Relaxed structures from a DFT study of Pb on Al's site in MgAl2O4 (Fd-3m)

They can include metastable forms and reference structures, such as a clean host or a free molecule. Learned potentials proposed many of the starting structures, and made any amorphous part.

A periodic cell (Al23Mg12O48Pb, charge +1), relaxed in r2SCAN with forces of up to 0.33 eV/Å left:
84
Lattice="-8.0847 -4.0424 4.0424 -4.0424 4.0424 8.0847 -4.0424 8.0847 -4.0424" pbc="T T T"
Al -3.998 6.15 -1.93
O -5.917 6.162 -1.924
O -9.957 3.962 -0.115
O -4.157 6.197 -0.06
O -5.968 7.96 -0.111
Al -2.021 2.022 0.007
Al -8.049 4.042 -0.034
Al -6.061 6.065 0
O -3.926 1.908 0.114
O -6.155 4.169 0.11
O -7.966 5.93 0.059
Mg -7.062 1.009 1.016
Mg -11.147 5.023 0.978
Mg -7.049 9.126 0.963
O -3.929 0.101 1.912
O -10.18 1.945 1.946
O -2.134 1.91 1.915
O -7.968 4.121 1.873
Al -8.126 5.978 1.929
O -6.207 5.965 1.925
O -8.252 7.916 1.944
Al -2.024 0.004 2.019
Al -4.04 2.02 2.02
Al -6.056 4.039 2.022
Al -10.022 0.042 2.102
O -5.945 2.133 2.127
O -4.152 3.94 2.131
O -10.027 6.14 2.097
O -8.163 -0.103 2.153
O -12.24 3.964 2.169
Mg -5.057 -1.009 3.022
Mg -5.003 7.044 3.008
Mg -9.061 3.061 3.064
O -8.204 -1.92 3.921
O -4.154 2.136 3.926
O -5.948 3.928 3.933
O -8.255 5.982 3.87
O -10.181 7.915 3.873
O -9.972 -0.103 3.961
Al -8.083 0 4.041
Al -6.059 2.02 4.035
Al -4.035 4.043 4.038
Al -10.196 5.977 3.999
Pb -8.081 8.087 4.042
O -6.194 0.103 4.123
Al -12.159 4.042 4.076
O -7.961 1.92 4.164
O -10.251 4.121 4.156
O -12.066 5.93 4.159
O -5.984 8.253 4.211
O -7.911 10.188 4.215
Mg -11.109 1.009 5.064
Mg -7.046 5.01 5.079
Mg -11.162 9.126 5.076
O -8.001 0.103 5.93
O -10.2 5.966 5.917
Al -6.142 -0.041 5.983
O -6.16 1.878 5.965
O -12.014 4.168 5.97
O -3.932 4.157 5.95
Al -8.089 2.02 6.066
Al -10.103 4.038 6.068
Al -12.125 6.063 6.064
O -7.913 8.254 6.143
O -9.997 2.133 6.179
O -8.192 3.928 6.177
O -14.05 6.162 6.209
O -5.964 6.207 6.162
O -12.236 7.959 6.156
Mg -5.077 3.073 7.048
Mg -9.103 -1.008 7.068
Mg -9.117 7.043 7.122
O -8.199 2.136 7.97
O -9.993 3.941 7.972
O -12.185 6.197 7.968
Al -10.105 2.021 8.085
Al -8.087 4.043 8.09
Al -14.055 6.148 8.127
O -10.213 0.101 8.196
O -12.01 1.907 8.199
O -6.174 4.157 8.193
O -10.21 1.91 9.99
Al -10.105 0.004 10.101
Al -12.119 2.023 10.103

A periodic cell (Al23Mg12O48Pb, charge -1), relaxed in r2SCAN:
84
Lattice="-8.0847 -4.0424 4.0424 -4.0424 4.0424 8.0847 -4.0424 8.0847 -4.0424" pbc="T T T"
Al -6.065 8.082 -2.014
O -5.91 6.167 -1.93
Al -3.954 6.158 -1.917
O -3.767 4.314 -1.7
O -9.899 3.988 -0.149
Al -8.005 4.049 -0.082
O -6.004 7.969 -0.107
Al -2.013 2.024 -0.002
O -7.939 5.903 0.016
Al -6.059 6.072 -0.002
O -4.188 6.245 -0.012
O -3.922 1.901 0.114
O -6.107 4.181 0.093
Mg -11.172 4.927 0.945
Mg -7.105 1.014 1.006
Mg -7.085 9.107 1.003
O -7.926 4.088 1.79
O -8.317 7.837 1.767
O -3.932 0.103 1.912
O -2.134 1.912 1.916
Al -8.158 5.964 1.914
O -6.207 5.968 1.934
O -10.104 2.034 2.014
Al -4.036 2.022 2.018
Al -6.048 4.046 2.001
O -10.084 6.08 2.034
Al -9.993 0.107 2.123
O -5.938 2.13 2.117
O -4.138 3.941 2.119
O -8.114 -0.119 2.206
O -12.266 3.988 2.217
Mg -5.028 7.07 3.047
Mg -5.051 -1.007 3.052
Mg -9.006 3.199 3.111
O -8.349 5.67 3.769
O -10.34 7.84 3.803
O -8.199 -1.958 3.92
O -4.145 2.141 3.921
O -5.931 3.927 3.923
O -9.914 -0.118 4
Al -6.054 2.02 4.039
Al -4.027 4.042 4.03
Al -10.202 5.965 3.962
Al -8.064 -0.003 4.055
O -6.214 0.122 4.106
Al -12.197 4.049 4.11
Pb -8.024 8.004 4.082
O -7.951 1.957 4.167
O -10.327 4.088 4.192
O -12.099 5.905 4.178
O -7.826 10.346 4.289
Mg -11.112 1.014 5.012
Mg -11.113 9.107 5.033
Mg -7.062 5.014 5.056
O -8.01 0.121 5.907
O -3.925 4.154 5.941
O -10.183 5.967 5.912
Al -6.123 -0.074 5.994
O -6.148 1.887 5.969
O -12.025 4.18 6.008
Al -8.079 2.02 6.064
Al -10.117 4.045 6.07
Al -12.119 6.071 6.058
O -12.224 7.967 6.11
Al -14.132 8.082 6.053
O -10.001 2.129 6.181
O -8.194 3.926 6.188
O -14.047 6.167 6.207
O -5.961 6.211 6.155
Mg -9.067 -1.008 7.067
Mg -5.035 3.046 7.083
Mg -9.069 7.071 7.088
O -12.125 6.246 7.928
O -8.196 2.14 7.972
O -9.999 3.939 7.98
Al -10.1 2.02 8.083
Al -8.088 4.042 8.091
O -10.207 0.102 8.186
O -12.004 1.901 8.197
O -6.178 4.154 8.192
Al -14.03 6.158 8.164
O -13.8 4.32 8.356
O -10.201 1.912 9.985
Al -12.117 2.024 10.106

A periodic cell (Al23Mg12O48Pb, charge -3), relaxed in r2SCAN with forces of up to 0.23 eV/Å left:
84
Lattice="-8.0847 -4.0424 4.0424 -4.0424 4.0424 8.0847 -4.0424 8.0847 -4.0424" pbc="T T T"
O -5.917 6.207 -1.924
Al -3.916 6.264 -1.874
O -3.752 4.451 -1.686
Al -7.936 4.047 -0.16
O -9.781 4.076 -0.217
Al -2.006 2.011 -0.01
O -6.051 4.164 0.033
O -7.905 5.879 -0.038
Al -6.071 6.069 -0.006
O -4.236 6.262 0.032
O -6.091 7.973 -0.044
O -3.926 1.911 0.095
Mg -11.248 4.756 0.878
Mg -7.117 1.033 1.003
Mg -7.177 9.095 1.107
O -7.877 4.019 1.685
O -8.38 7.696 1.702
O -3.955 0.112 1.907
O -2.16 1.925 1.917
Al -8.219 5.878 1.868
O -6.224 5.931 1.917
O -10.188 6.008 1.934
Al -4.046 2.027 2.015
Al -6.042 4.04 1.97
Al -2.051 0.012 2.063
Al -10.017 0.149 2.11
O -10.029 2.088 2.093
O -5.932 2.129 2.115
O -4.139 3.94 2.124
O -8.13 -0.12 2.186
O -12.342 4.076 2.346
Mg -5.056 -1.022 3.067
Mg -5.161 7.084 3.123
Mg -8.973 3.341 3.152
O -8.529 5.35 3.598
O -10.457 7.687 3.74
O -8.2 -1.963 3.923
O -4.167 2.143 3.935
O -5.962 3.956 3.919
Al -10.264 5.874 3.907
O -9.933 -0.123 3.997
Al -8.089 0.005 4.033
Al -6.087 2.043 4.042
Al -4.059 4.048 4.048
Pb -8.113 8.08 4.05
O -6.243 0.131 4.075
O -7.977 1.973 4.146
Al -12.291 4.047 4.194
O -10.444 4.018 4.249
O -12.172 5.874 4.226
O -7.651 10.825 4.476
Mg -11.02 9.095 4.949
Mg -11.125 1.029 5.001
Mg -7.168 5.214 4.963
O -8.052 0.133 5.876
O -6.191 1.884 5.934
O -10.215 5.929 5.905
Al -6.165 -0.14 5.963
Al -8.085 2.042 6.037
O -3.929 4.139 5.952
O -12.171 7.972 6.04
Al -10.158 4.039 6.084
O -12.095 4.164 6.079
Al -12.135 6.068 6.059
O -10.013 2.128 6.191
O -8.209 3.955 6.164
O -14.056 6.206 6.213
O -5.944 6.211 6.181
Mg -9.002 7.083 6.965
Mg -9.052 -1.019 7.071
Mg -4.974 2.882 7.157
O -12.102 6.257 7.895
O -8.191 2.142 7.958
O -10.002 3.939 7.987
Al -10.111 2.025 8.078
Al -8.078 4.048 8.067
O -10.218 0.111 8.172
O -12.031 1.911 8.199
O -6.174 4.14 8.198
Al -14.004 6.261 8.21
O -13.842 4.442 8.368
O -10.21 1.924 9.964
Al -10.065 0.011 10.075
Al -12.136 2.01 10.118

A periodic cell (Al23Mg12O48Pb, charge -2, atomic moments summing to 0.5 μB), relaxed in r2SCAN with forces of up to 0.18 eV/Å left:
84
Lattice="-8.0847 -4.0424 4.0424 -4.0424 4.0424 8.0847 -4.0424 8.0847 -4.0424" pbc="T T T"
O -5.917 6.185 -1.933
Al -3.933 6.219 -1.887
O -3.769 4.391 -1.701
O -9.834 4.036 -0.187
Al -7.973 4.047 -0.123
O -6.056 7.966 -0.075
Al -2.017 2.019 -0.004
O -7.923 5.885 -0.023
Al -6.07 6.069 -0.005
O -4.216 6.253 0.012
O -3.931 1.909 0.103
O -6.084 4.172 0.065
Mg -11.233 4.809 0.894
Mg -7.116 1.023 1.007
Mg -7.14 9.097 1.048
O -7.908 4.058 1.738
O -8.367 7.748 1.698
O -3.951 0.109 1.908
O -2.155 1.918 1.917
Al -8.205 5.919 1.876
O -6.222 5.951 1.923
Al -2.045 0.005 2.047
Al -4.049 2.026 2.016
Al -6.051 4.047 1.985
O -10.162 6.027 1.966
Al -10.019 0.128 2.108
O -10.061 2.067 2.066
O -5.942 2.134 2.114
O -4.145 3.944 2.123
O -8.135 -0.121 2.192
O -12.315 4.038 2.294
Mg -5.061 -1.013 3.061
Mg -8.99 3.284 3.138
Mg -5.101 7.083 3.086
O -8.459 5.544 3.669
O -10.435 7.745 3.759
O -8.209 -1.964 3.917
O -4.164 2.144 3.929
O -5.958 3.948 3.923
Al -10.253 5.917 3.922
O -9.935 -0.121 3.992
Al -8.09 0.005 4.037
Al -6.079 2.034 4.036
Al -4.05 4.048 4.038
Pb -8.088 8.092 4.039
O -6.245 0.13 4.082
O -7.97 1.973 4.157
Al -12.251 4.048 4.155
O -10.39 4.056 4.219
O -12.151 5.885 4.205
O -7.723 10.634 4.404
Mg -11.12 1.023 5.012
Mg -7.122 5.122 5.006
Mg -11.081 9.097 4.988
O -8.045 0.13 5.882
O -6.181 1.883 5.947
O -3.935 4.147 5.946
O -10.205 5.952 5.905
Al -6.161 -0.119 5.966
Al -8.092 2.034 6.048
O -12.063 4.171 6.044
Al -10.143 4.047 6.077
Al -12.133 6.068 6.058
O -12.203 7.965 6.072
O -10.013 2.134 6.186
O -8.204 3.947 6.17
O -14.061 6.186 6.211
O -5.957 6.211 6.17
Mg -9.041 7.083 7.027
Mg -9.066 -1.013 7.066
Mg -5.017 2.974 7.111
O -12.117 6.252 7.912
O -8.199 2.144 7.963
O -10.005 3.944 7.982
Al -10.112 2.026 8.079
Al -8.09 4.048 8.078
O -10.219 0.109 8.176
O -12.025 1.908 8.196
O -6.182 4.147 8.193
Al -14.015 6.216 8.195
O -13.835 4.388 8.357
O -10.21 1.918 9.973
Al -10.081 0.006 10.082
Al -12.131 2.018 10.11

A periodic cell (Al23Mg12O48Pb, atomic moments summing to 0.9 μB), relaxed in r2SCAN with forces of up to 0.13 eV/Å left:
84
Lattice="-8.0847 -4.0424 4.0424 -4.0424 4.0424 8.0847 -4.0424 8.0847 -4.0424" pbc="T T T"
Al -6.059 8.085 -2.016
O -5.907 6.164 -1.926
Al -3.971 6.152 -1.924
O -9.92 3.978 -0.13
Al -8.024 4.044 -0.052
O -5.979 7.96 -0.108
Al -2.014 2.025 0.003
O -7.947 5.914 0.038
Al -6.054 6.065 0
O -4.163 6.217 -0.036
O -3.92 1.904 0.117
O -6.129 4.171 0.107
Mg -7.073 1.012 1.014
Mg -11.157 4.977 0.961
Mg -7.058 9.118 0.981
O -7.945 4.107 1.841
O -8.286 7.872 1.826
O -3.924 0.103 1.914
O -2.129 1.91 1.916
Al -8.137 5.976 1.924
O -6.202 5.965 1.927
O -10.138 1.983 1.98
Al -4.032 2.022 2.021
Al -6.049 4.043 2.015
Al -10.012 0.068 2.105
O -5.936 2.132 2.124
O -4.14 3.941 2.127
O -10.053 6.106 2.065
O -8.139 -0.11 2.174
O -12.247 3.978 2.197
Mg -5.048 -1.01 3.037
Mg -5.011 7.053 3.024
Mg -9.033 3.113 3.085
O -8.294 5.842 3.824
O -10.29 7.873 3.831
O -8.199 -1.936 3.918
O -4.144 2.139 3.925
O -5.934 3.927 3.931
O -9.942 -0.11 3.978
Al -8.072 0 4.044
Al -6.05 2.018 4.039
Al -4.025 4.043 4.034
Al -10.193 5.977 3.98
Pb -8.068 8.072 4.049
O -6.202 0.111 4.111
Al -12.169 4.043 4.094
O -7.95 1.937 4.167
O -10.276 4.107 4.173
O -12.079 5.914 4.171
O -5.848 8.302 4.257
O -7.858 10.312 4.26
Mg -11.102 1.011 5.044
Mg -7.048 5.016 5.069
Mg -11.137 9.117 5.06
O -8.006 0.111 5.914
O -3.923 4.158 5.944
O -10.19 5.965 5.916
Al -6.131 -0.062 5.986
O -6.149 1.88 5.968
O -12.01 4.171 5.989
Al -8.078 2.018 6.066
Al -10.101 4.043 6.069
Al -12.117 6.065 6.063
O -12.225 7.96 6.138
Al -14.134 8.085 6.058
O -9.992 2.133 6.181
O -8.186 3.927 6.183
O -14.044 6.164 6.211
O -5.957 6.208 6.159
O -7.86 8.302 6.269
Mg -9.08 -1.01 7.068
Mg -5.055 3.065 7.062
Mg -9.093 7.053 7.107
O -8.192 2.139 7.973
O -9.99 3.941 7.977
O -12.154 6.217 7.954
Al -10.096 2.022 8.084
Al -8.082 4.043 8.092
Al -14.042 6.152 8.147
O -10.203 0.103 8.192
O -12 1.904 8.196
O -6.173 4.158 8.195
O -10.2 1.91 9.988
Al -12.113 2.025 10.103

A periodic cell (Al51Mg26O104Pb, charge +1), relaxed in r2SCAN:
182
Lattice="12.1271 4.0424 0 4.0424 0 12.1271 0 -12.1271 4.0424" pbc="T T T"
Mg 9.093 1.005 1.008
O 1.906 -2.127 1.916
O 9.991 -2.126 1.912
O 4.144 0.064 1.874
O 12.232 0.124 1.926
Al 2.021 -4.032 2.029
Al 8.084 -2.016 2.019
Al 6.063 -0.012 2.017
Al 12.12 2.026 2.029
O 3.934 -4.144 2.134
O 6.176 -1.914 2.13
O 7.969 -0.103 2.132
O 10.202 2.127 2.132
Mg 7.083 -5.042 3.029
Mg 3.03 -1.024 3.033
Mg 11.109 -1.004 3.031
O 6.181 -8.207 3.934
O 12.001 -5.954 3.916
O 3.927 -5.945 3.932
O 10.197 -4.152 3.914
O 2.132 -4.15 3.942
O 7.974 -1.912 3.93
O 6.175 -0.115 3.926
O 11.997 2.121 3.937
Al 8.09 -8.09 4.039
Al 2.015 -6.059 4.029
Al 10.095 -6.066 4.03
Al 4.044 -4.035 4.04
Al 12.092 -4.035 4.004
Al 6.067 -2.025 4.04
Al 8.085 -0.008 4.046
Al 10.094 2.009 4.042
O 4.145 -10.254 4.108
O 1.873 -7.981 4.102
O 9.995 -7.976 4.148
O 12.234 -2.122 4.145
O 1.869 0.064 4.147
O 8.185 -6.176 4.151
O 5.956 -3.937 4.157
O 4.157 -2.128 4.154
O 9.989 0.105 4.156
O 8.19 1.902 4.164
Mg 0.968 -11.157 5.011
Mg 5.087 -7.042 5.002
Mg 9.099 -3.026 5.045
Mg 13.13 1.016 5.047
Mg 5.085 0.96 5.087
O 8.195 -7.969 5.947
O 9.994 -6.177 5.943
O 12.19 -3.938 5.911
Al 3.995 -10.201 5.97
O 5.915 -10.212 5.961
O 3.87 -8.257 5.969
Al 1.926 -8.13 5.966
O 1.917 -6.21 5.955
O 4.162 -3.926 5.951
O 5.956 -2.123 5.952
O 8.187 0.111 5.957
O 9.997 1.906 5.957
O 2.089 -10.035 6.133
Al 10.1 -8.089 6.06
Al 8.096 -6.058 6.058
Al 6.073 -4.028 6.063
Al 4.042 -2.021 6.064
Al 12.115 -2.018 6.052
Al 10.106 0 6.063
Al 8.096 2.018 6.075
Al 14.138 4.028 6.064
O 12.001 -8.201 6.18
O 6.17 -5.957 6.21
O 7.981 -4.15 6.162
O 2.128 -1.919 6.175
O 10.214 -1.906 6.17
O 3.922 -0.115 6.176
O 12.025 -0.111 6.169
Mg 7.124 -9.129 7.043
Mg 3 -5.002 7.04
Mg 11.102 -5.057 7.066
Mg 7.081 -1.016 7.079
O 3.868 -10.201 7.913
O 1.926 -8.256 7.911
Al 1.924 -10.2 8.039
O 10.192 -8.209 7.976
O 8.022 -5.917 7.979
O 6.214 -4.107 7.98
O 3.927 -1.914 7.973
O 12.021 -1.902 7.963
O 10.222 -0.104 7.971
Pb 4.042 -8.085 8.086
Al 12.087 -8.115 8.097
Al 6.159 -5.97 8.13
Al 8.124 -4.012 8.073
Al 10.116 -2.009 8.084
Al 4.04 -0.008 8.088
Al 12.127 0.009 8.081
Al 14.144 2.026 8.087
O 12.188 -6.21 8.19
O 10.018 -3.918 8.193
O 8.214 -2.121 8.19
O 5.952 0.108 8.185
O 14.037 0.116 8.201
O 12.238 1.913 8.197
O 6.158 -7.913 8.258
O 4.215 -5.969 8.256
Mg 9.109 -7.07 9.103
Mg 5.055 -3.018 9.094
Mg 13.087 -2.997 9.127
Mg 9.102 1.004 9.096
O 12.23 -7.977 10.007
O 14.041 -6.169 9.959
O 5.996 -6.134 10.037
O 8.21 -3.925 9.989
O 10.01 -2.126 9.994
O 4.15 0.102 9.993
O 12.243 0.103 9.994
O 14.035 1.915 9.997
Al 12.115 -6.068 10.11
Al 10.111 -4.037 10.11
Al 8.092 -2.025 10.098
Al 6.063 -0.01 10.098
Al 14.149 0.013 10.109
Al 12.127 2.017 10.108
O 6.167 -9.959 10.215
Al 6.158 -8.039 10.203
O 4.214 -7.913 10.201
Al 4.09 -5.969 10.199
O 10.217 -5.95 10.226
O 12.016 -4.157 10.222
O 6.179 -1.915 10.212
O 14.297 -1.915 10.209
O 7.979 -0.123 10.201
O 10.221 2.126 10.215
O 8.02 -8.188 10.259
O 3.941 -4.106 10.252
Mg 11.112 -9.101 11.124
Mg 11.118 -1.005 11.118
Mg 15.154 3.029 11.114
Mg 2.997 -9.128 11.168
Mg 7.116 -5.012 11.158
O 7.977 -10.005 12.025
O 14.255 -8.19 12.012
O 12.026 -5.95 12.018
O 10.216 -4.15 12.021
O 7.979 -1.927 12.004
O 6.176 -0.122 12.005
O 14.251 -0.108 12.016
O 12.014 2.125 12.024
Al 6.068 -10.11 12.14
O 6.211 -8.188 12.067
Al 10.115 -6.061 12.139
O 3.94 -5.915 12.061
Al 12.121 -4.037 12.13
Al 6.064 -2.021 12.127
Al 14.147 -2.012 12.138
Al 8.093 -0.033 12.094
Al 10.107 2.012 12.116
O 4.157 -10.225 12.238
Al 8.119 -8.091 12.165
Al 4.035 -4.008 12.16
O 5.951 -3.92 12.25
O 14.03 -3.921 12.235
O 4.148 -2.115 12.25
O 12.24 -2.125 12.23
O 10.003 0.108 12.238
O 10.014 -7.975 12.255
O 8.21 -6.173 12.254
Mg 13.128 -7.084 13.14
Mg 9.1 -3.029 13.14
Mg 5.056 -7.067 13.154
O 5.948 -10.226 14.039
O 12.232 -3.925 14.032
Al 4.034 -10.113 14.144
O 8.211 -7.973 14.059
O 10.006 -6.172 14.052
Al 14.134 -4.042 14.139
O 3.915 -8.196 14.238
Al 10.119 -8.085 14.157
Al 8.092 -6.056 14.153
O 14.248 -5.955 14.244
O 12.022 -8.202 14.264
O 6.178 -5.942 14.258
Mg 7.071 -9.101 15.142

A periodic cell (Al51Mg26O104Pb, charge -1), relaxed in r2SCAN:
182
Lattice="12.1271 4.0424 0 4.0424 0 12.1271 0 -12.1271 4.0424" pbc="T T T"
Mg 9.073 1.018 1.019
O 4.168 0.014 1.797
O 1.917 -2.095 1.936
O 9.98 -2.122 1.913
O 12.233 0.158 1.943
Al 2.024 -4.012 2.038
Al 8.083 -2.015 2.02
Al 6.06 -0.007 2.009
Al 12.122 2.043 2.049
O 3.938 -4.135 2.137
O 6.184 -1.915 2.133
O 7.968 -0.105 2.137
O 10.189 2.13 2.138
Mg 7.085 -5.035 3.043
Mg 11.103 -0.988 3.014
Mg 3.044 -0.939 3.054
O 6.19 -8.201 3.945
O 11.987 -5.955 3.89
O 3.929 -5.934 3.934
O 2.133 -4.141 3.939
O 10.188 -4.148 3.887
O 7.973 -1.911 3.931
O 6.175 -0.116 3.929
Al 8.092 -8.085 4.045
Al 2.009 -6.061 4.025
Al 10.096 -6.063 4.023
Al 4.041 -4.027 4.046
Al 12.082 -4.018 3.977
Al 6.062 -2.017 4.043
Al 10.072 2.005 4.045
O 11.966 2.112 3.953
O 4.164 -10.309 4.061
O 1.823 -7.962 4.058
O 9.999 -7.977 4.147
O 8.193 -6.173 4.149
O 12.224 -2.091 4.128
Al 8.074 -0.006 4.05
O 5.951 -3.925 4.153
O 4.15 -2.114 4.152
O 1.788 0.017 4.175
O 9.978 0.1 4.154
O 8.178 1.895 4.168
Mg 0.923 -11.198 4.968
Mg 5.046 -7.076 5.033
Mg 9.121 -3.012 5.033
Mg 13.136 1.023 5.047
Mg 5.048 0.98 5.056
O 3.785 -8.343 5.78
O 8.196 -7.965 5.945
O 1.917 -6.203 5.944
O 10.009 -6.167 5.934
O 4.16 -3.922 5.95
O 12.155 -3.919 5.851
O 5.953 -2.118 5.948
Al 3.948 -10.219 5.951
O 5.919 -10.215 5.959
Al 1.923 -8.168 5.958
Al 12.13 -2.017 6.041
O 8.188 0.106 5.96
O 9.992 1.896 5.962
O 2.022 -10.097 6.064
Al 10.09 -8.083 6.068
Al 8.102 -6.045 6.063
O 7.992 -4.131 6.124
Al 6.079 -4.03 6.064
Al 4.041 -2.019 6.065
Al 10.108 0.002 6.063
Al 14.126 4.034 6.065
O 11.976 -8.205 6.19
O 6.179 -5.952 6.201
O 2.128 -1.92 6.183
O 10.223 -1.893 6.166
O 3.921 -0.118 6.183
O 12.027 -0.102 6.166
Mg 7.102 -9.087 7.082
Mg 11.149 -5.051 7.065
Mg 3.042 -5.039 7.075
Mg 7.078 -1.016 7.079
O 3.761 -10.479 7.807
O 1.747 -8.341 7.824
Al 1.907 -10.218 7.995
O 10.161 -8.219 7.989
O 8.075 -5.851 7.954
O 6.27 -4.069 7.959
Al 8.152 -3.995 8.046
O 3.933 -1.921 7.977
O 12.038 -1.894 7.961
O 10.237 -0.099 7.973
Pb 4.081 -8.148 8.112
Al 12.051 -8.126 8.126
Al 10.141 -2.002 8.081
Al 4.041 -0.009 8.083
Al 12.143 0.007 8.075
Al 14.15 2.02 8.085
O 12.143 -6.258 8.21
Al 6.176 -5.96 8.17
O 10.048 -3.9 8.18
O 8.239 -2.109 8.174
O 5.951 0.104 8.187
O 14.045 0.116 8.197
O 12.241 1.913 8.196
O 4.3 -5.807 8.337
O 6.407 -7.81 8.361
Mg 9.049 -7.072 9.101
Mg 5.049 -3.069 9.082
Mg 13.125 -3.037 9.085
Mg 9.117 0.992 9.113
O 12.21 -7.982 10.049
O 14.037 -6.171 9.966
O 8.233 -3.914 9.978
O 10.023 -2.123 9.987
O 4.147 0.098 9.991
O 12.249 0.109 9.988
O 14.032 1.918 9.992
Al 8.086 -10.107 10.13
O 6.061 -6.059 10.102
Al 12.109 -6.072 10.105
Al 10.122 -4.039 10.099
Al 8.093 -2.034 10.079
Al 6.062 -0.021 10.09
Al 14.156 0.009 10.113
Al 12.133 2.02 10.108
O 6.169 -9.958 10.224
Al 6.182 -7.984 10.23
Al 4.133 -5.96 10.213
O 10.2 -5.953 10.232
O 12.018 -4.154 10.22
O 6.173 -1.933 10.195
O 14.294 -1.909 10.215
O 7.982 -0.147 10.183
O 10.236 2.13 10.214
O 8.071 -8.205 10.335
O 3.927 -4.067 10.304
O 4.313 -7.812 10.438
Mg 3.037 -9.09 11.144
Mg 11.091 -9.11 11.139
Mg 11.144 -1.014 11.104
Mg 15.15 3.023 11.108
Mg 7.163 -4.963 11.202
O 7.99 -10.039 12.043
O 14.257 -8.196 12.018
O 12.019 -5.943 12.019
O 10.214 -4.142 12.02
O 7.985 -1.947 11.979
O 6.176 -0.138 11.983
O 14.221 -0.089 12.026
O 12.017 2.134 12.021
Al 6.078 -10.104 12.145
O 6.275 -8.203 12.122
Al 10.117 -6.057 12.146
O 3.922 -5.845 12.112
Al 12.122 -4.033 12.123
Al 6.068 -2.015 12.131
Al 14.154 -2.002 12.133
Al 8.114 -0.053 12.068
Al 10.105 2.011 12.122
O 4.157 -10.23 12.237
Al 8.14 -8.108 12.202
Al 4.021 -3.982 12.179
O 14.024 -3.919 12.227
O 12.241 -2.126 12.233
O 10.042 0.101 12.22
O 10.03 -7.973 12.289
O 8.227 -6.167 12.281
O 5.956 -3.893 12.271
O 4.148 -2.09 12.269
Mg 5.053 -7.066 13.106
Mg 13.125 -7.082 13.127
Mg 9.103 -3.016 13.147
O 5.952 -10.234 14.049
O 12.228 -3.925 14.029
Al 4.034 -10.109 14.131
O 8.227 -7.975 14.091
O 10.015 -6.163 14.066
Al 14.132 -4.042 14.12
O 3.906 -8.189 14.209
Al 10.128 -8.076 14.18
Al 8.093 -6.054 14.167
O 14.241 -5.956 14.231
O 6.176 -5.931 14.248
O 12.031 -8.196 14.269
Mg 7.072 -9.098 15.183
